Simulation summary

Lu2GeTe (I-42d) by r2SCAN+D3(BJ) -> enthalpy of formation -0.69 eV atom⁻¹
Fe4C2AsSe (P-6m2) by PBEsol+SOC -> magnetic moment 0.52 μB/atom
LiTiPtGa (F-43m), keeping the LiZrPtGa lattice by HSE12s -> photon energy at which the absorption coefficient reaches 10 μm⁻¹ 1.893 eV, reflectivity R(λ = 589 nm) 61.62 %, real part of the complex refractive index at 589 nm 7.139, imaginary part of the refractive index at 589 nm 2.854, real part of the complex refractive index at 193 nm 1.076, imaginary part of the refractive index at 193 nm 2.365
CrPd6In (P4/mmm), uniaxially strained by +1.5% along [100] by GAM -> DOS within ~0.4 eV of EF 0.892 states/eV per atom, maximum site-projected spin moment 3.295 Bohr magnetons
CaCoNiSn2 (I-4m2) by r²SCAN -> stiffness matrix element C13 58.96 GPa, stiffness matrix element C33 120.5 GPa, stiffness matrix element C44 16.43 GPa, maximum site-projected spin moment 1.417 Bohr magnetons, orbital magnetic moment of the most magnetic element 0.071 Bohr magnetons, Voigt-Reuss-Hill Poisson ratio ν_VRH 0.350
C10H6F6N2O2 (P-1), 4 GPa by r2SCAN+D3(BJ) -> atomic volume 8.4 Å³/atom [experiment: C10H6F6N2O2 (P-1) at ambient pressure: volume = 10.64 Å³/atom (294 K, diffraction)]
Ti2VPtN (P4/mmm), -1.5% biaxial strain in the (110) plane by SCAN -> DOS within ~0.2 eV of EF 0.525 states/eV per atom
BaTiSb2 (Cmcm) by OFR2 -> enthalpy of formation -0.73 eV atom⁻¹
L12-ordered Au3Cu, under biaxial strain of +2% in the (110) plane by GGA-PBEsol (remark: doubtful) -> DOS within ~0.2 eV of EF 0.328 states/eV per atom, mean Fermi velocity ⟨vF⟩ 8.395 10⁵ m/s
CaFeNiSi2 (I-4m2) by r2SCAN-L -> calculated electronic band gap 0.00 eV
C15 ScNi2, 10 GPa by AM05 (remark: without LO-TO splitting) -> ω_max(Γ) 399 cm-1
2H-tungsten disulphide (P63/mmc), [11-20], [1-100] shear strain component = +3.6% by HSE06+D3 -> calculated electronic band gap 1.67 eV [experiment: unstrained WS2 (2H, P63/mmc): band gap = 1.35 eV (single crystal, 300 K, indirect, optical absorption)]